First-principles data

Calculations on orthorhombic HfPtSi$_2$ (Pmc2$_1$) with PET-OMat-S (machine-learned potential) yield a cell volume per atom of 16.6 Å3/atom.

With PBEsol, we obtain for tetragonal gallium orthoniobate (P$\bar{4}$m2) a cell volume per atom of 10.1 Å3/atom. Experimentally, GaNbO4 (C2) has a volume of 12.59 Å³/atom (diffraction).

With LDA, we obtain for rhombohedral MgZnO$_2$ (R$\bar{3}$m) (biaxially strained by -2.4% in the (0001) plane) a cell volume per atom of 9.1 Å3/atom.

Calculations on monoclinic In$_4$Ga$_3$AlN$_8$ (Pm) (biaxially strained by +1% in the (001) plane) with PET-OMAD-S (machine-learned potential) yield a cell volume per atom of 13.3 Å3/atom.

With PBE+D3, we obtain for orthorhombic GeSiCSn (Pmm2) (under 16 GPa pressure) a cell volume per atom of 16.1 Å3/atom.

Calculations on orthorhombic Zr$_3$V$_2$N$_5$ (Immm) with MACE-MPA-0 (machine-learned potential) yield a cell volume per atom of 11.1 Å3/atom.

With PET-OMat-S (machine-learned potential), we obtain for tetragonal KCu$_4$S$_3$ (P4/mmm) a cell volume per atom of 17.6 Å3/atom.

Calculations on trigonal InAl$_2$P$_3$ (P3m1) with PBE yield a cell volume per atom of 22.6 Å3/atom.

Calculations on bcc elemental iron with optB86b-vdW yield a cell volume per atom of 11.0 Å3/atom. As measured, it has a volume of 11.64 Å³/atom (10 K, diffraction).

With r2SCAN+D3(BJ), we obtain for HfSSe (P3m1) a cell volume per atom of 23.6 Å3/atom.

Calculations on trigonal Ge$_2$Sc$_2$Te$_5$ (P$\bar{3}$m1) (P$\bar{3}$m1-type order, 0% pairs of dissimilar atoms) with vdW-DF-cx yield a cell volume per atom of 27.3 Å3/atom.

With PET-OMat-S (machine-learned potential), we obtain for Ta₂NbMoP₄ (P3m1) a cell volume per atom of 15.6 Å3/atom.

With SevenNet-l3i5 (machine-learned potential), we obtain for trigonal InGaAsBi (P3m1) a cell volume per atom of 32.0 Å3/atom.

Calculations on tetragonal Si$_2$GeSn (P$\bar{4}$m2) (uniaxial [110] strain of +0.8%) with PET-OMAD-S (machine-learned potential) yield a cell volume per atom of 24.0 Å3/atom.

Calculations on orthorhombic Li$_5$PS$_4$Cl$_2$ (Amm2) (uniaxial [010] strain of -1.5%) with PET-MAD-S 1.6+D3(BJ) (machine-learned potential) yield a cell volume per atom of 17.8 Å3/atom.

With revPBE, we obtain for IrSe2 (P42/mnm) a cell volume per atom of 22.0 Å3/atom. Experimentally, IrSe2 (Pnma) has a volume of 19.35 Å³/atom (diffraction).

Calculations on Co3Ir2Si10 (R-3m) (-1.6% biaxial strain in the (010) plane) with PBEsol yield a cell volume per atom of 13.3 Å3/atom.

With MACE-MPA-0 (machine-learned potential), we obtain for orthorhombic Pd$_2$GeSi (Pmn2$_1$) (biaxially strained by +1.5% in the (001) plane) a cell volume per atom of 15.7 Å3/atom.

With r2SCAN, we obtain for Lu4Ti3O12 (R-3) (at 16 GPa) a cell volume per atom of 10.2 Å3/atom.

With PBEsol, we obtain for PdNiGeSi (Pm) (+1.6% uniaxial strain along [100]) a cell volume per atom of 13.8 Å3/atom.

Calculations on hexagonal CoAg$_2$Cu (P$\bar{6}$m2) with PBE yield a cell volume per atom of 14.8 Å3/atom.

Calculations on Ba4P2FCl (C2/m) (+0.5% biaxial strain in the (010) plane) with PET-MAD-S 1.6 (machine-learned potential) yield a cell volume per atom of 33.1 Å3/atom.

With PBE+D3(BJ), we obtain for trigonal InGaSeTe (P$\bar{3}$m1) a cell volume per atom of 29.6 Å3/atom.

Calculations on cubic elemental selenium (Pm$\bar{3}$m) with r2SCAN yield a cell volume per atom of 22.2 Å3/atom. Experimentally, Se (P21/c) has a volume of 29.81 Å³/atom (299 K, diffraction).

Calculations on trigonal Ru$_2$Co (P$\bar{3}$m1) with SevenNet-l3i5 (machine-learned potential) yield a cell volume per atom of 13.3 Å3/atom.

With LDA, we obtain for orthorhombic Sb$_3$B$_5$N$_8$ (Pmm2) a cell volume per atom of 12.6 Å3/atom.

Calculations on cassiterite (tin(IV) oxide) with PBEsol yield a cell volume per atom of 12.7 Å3/atom. As measured, SnO2 (P42/mnm) has a volume of 11.92 Å³/atom (diffraction).

Calculations on AgH2OCl (Cmcm) with PBEsol yield a cell volume per atom of 13.2 Å3/atom.

With CHGNet 0.3.0 (machine-learned potential), we obtain for Li2TaNbO6 (R-3) (at 6 GPa) a cell volume per atom of 10.6 Å3/atom.

With PBE, we obtain for trigonal Ge$_7$Si (P3m1) a cell volume per atom of 23.4 Å3/atom.

Calculations on Hf2N (P42/mnm) with PBEsol yield a cell volume per atom of 15.0 Å3/atom.

Calculations on orthorhombic TiNiGe$_2$ (Pmn2$_1$) (uniaxial [100] strain of -0.75%) with SevenNet-0 (machine-learned potential) (remark: doubtful: it relaxed to a cell whose proportions differ from the given one's by over 8%) yield a cell volume per atom of 14.8 Å3/atom.